Computed values

Task: estimate the GGA-PBEsol result for ordered Ba0.5Sr0.5Te in #123 (at 2 GPa).
Answer: calculated min. direct gap 1.337 eV

Q: What does TASK give for NaLi2BiBr6 in R-3 (+2.25% biaxial strain in the (0001) plane, other dimensions held)?
A: The calculated min. direct gap is 4.660 eV.

Q: What does PBEsol0+SOC give for GeSiO4 in P21/c?
A: The calculated min. direct gap is 5.913 eV.

Task: estimate the DSH result for ZrSe2 in #166.
Answer: calculated min. direct gap 1.954 eV
Experimentally, ZrSe2 (P-3m1) has a smallest direct gap of 1.61 eV.